Calculated properties

r2SCAN+rVV10 predicts that Fe substituting for Cu in CuAlTe2 (I-42d) (1 in 8) has a M_tot per cell of 3 μ_B and a maximum local spin moment of 2.799 μ_B.
MACE-MPA-0 (machine-learned potential) gives tetragonal intermetallic ZrTaRu (I4mm, tetragonal) a second-order elastic constant C44 of 70.56 GPa, an isotropic Poisson ratio (VRH) of 0.342, a longitudinal wave velocity of the polycrystalline aggregate of 4.909 km/s, a polycrystalline transverse sound velocity of 2.404 km/s and a ΘD (elastic) of 307.8 K.
PBEsol gives Mn_Cr^{0} in tetragonal intermetallic CrMn2Al (P4/mmm, tetragonal) (32-atom supercell, referenced to the pure elements) (remark: doubtful) an E_f of 0.17 eV.
r2SCAN predicts that the (001) orthorhombic titanium molybdenum carbide Ti3MoC3 surface (Cmcm, orthorhombic) (8.6 Å thick) has a WF of 4.19 eV.
PBEsol predicts that a neutral Hf interstitial in Ba3Hf2VO9 (P-3m1) (30-atom cell) has a spin polarisation of the electronic states near the Fermi level of 60.28 %, a M_tot per cell of 3.848 μ_B and a maximum local spin moment of 1.485 μ_B.
HISS gives the (010) monoclinic barium metaniobate surface (C2/m, monoclinic) (7.8 Å thick) a calculated energy gap of 5.97 eV. Experiment gives bulk BaNb2O6 (C2221) a band gap of 3.77 eV (powder, diffuse reflectance).
HSE06+D3(BJ) predicts that Sn_i^{0} in rhombohedral tin sesquiselenide (R-3m, rhombohedral) (35-atom supercell, Sn-rich conditions) (remark: doubtful: it includes the strain energy of another functional's geometry) has an E_f of 0.56 eV.
PBEsol predicts that the (100) tetragonal intermetallic BaMg2AuZn surface (I4mm, tetragonal) (6.7 Å thick) has a surface energy σ of 0.75 J m⁻².